Simulation summary

With DD-PBE0, we obtain for ordered Rb2Te0.5Se0.5 (P4/mmm, No. 123) a theoretical Eg^dir of 3.680 eV. Calculations on YRb2KI6 (R-3, No. 148) with PBEsol+D3(BJ)-ATM (remark: doubtful: it relaxed to a cell whose proportions differ from the given one's by over 8%) yield an average high-frequency dielectric constant of 3.534, a zero-frequency electronic refractive index (directional average) of 1.880 and a ne − no of 0.028. Calculations on Be2Cd3SSe4 (Imm2) with HSE yield a theoretical Eg^dir of 2.337 eV. Calculations on CaWS4 (I41/a) with GGA-PBEsol yield a Debye temperature (elastic) of 208.6 K. Calculations on zincblende MgSe (+1.5% isotropic strain within the (111) plane) with GLLB-SC yield a theoretical band gap of 4.76 eV. When unstrained MgSe (zinc blende, F-43m) is measured, the band gap is 4.05 eV (300 K). Calculations on InZnRh2 (P4/mmm, No. 123) (at the lattice parameters of Rh2ZnAl) with HSE yield a theoretical band gap of 0.00 eV. Calculations on LaN2 (I4/mmm, No. 139) with GGA-PBEsol yield a ρλ perpendicular to the c-axis of 11.28 10⁻¹⁶ Ω m² and a ρλ product along [001] of 5.770 10⁻¹⁶ Ω m². With GGA-PBEsol, we obtain for MgO (+1% uniaxial strain parallel to [111]) a theoretical band gap of 4.54 eV. Measurements on unstrained MgO (rock salt, Fm-3m) find a band gap of 7.83 eV. With HSE, we obtain for MoZrHfTe6 (P3m1, No. 156) (remark: doubtful: the run may have ended in a false, metastable or unconverged electronic or spin state) a N(E) within ~0.2 eV of EF of 0.227 states/eV per atom. Calculations on SnCdBa (Imm2, No. 44) with HSE yield a N(E) within ~0.2 eV of EF of 0.134 states/eV per atom. Calculations on CdZn3Be2SeS3Te2 (P1, No. 1) with r²SCAN yield a formation enthalpy of -0.76 eV per atom. With EAM (force field), we obtain for AlPtMo3Ti3 (R3, No. 146) an average volume per atom of 16.8 A^3/atom. With r²SCAN+rVV10, we obtain for AlZrN2 (I41/amd, No. 141) an average volume per atom of 10.4 A^3/atom. With GGA-PBEsol, we obtain for HgNa2S2 (I4/mmm, No. 139) a theoretical Eg^dir of 1.825 eV. Calculations on CdZnMg2Te4 (Pm, No. 6) (+2.4% isotropic strain within the (001) plane) with GGA-PBEsol yield a wavenumber of the lowest-lying optical phonon at the Brillouin zone centre (negative if imaginary) of 34.32 cm-1. With BEEF-vdW, we obtain for WAg2Se4 (I-42m, No. 121) (remark: doubtful: it relaxed to a cell whose proportions differ from the given one's by over 8%) a c13 of 3.87 GPa, a c33 of 8.89 GPa, a c44 of 4.55 GPa and a ν_VRH of 0.229.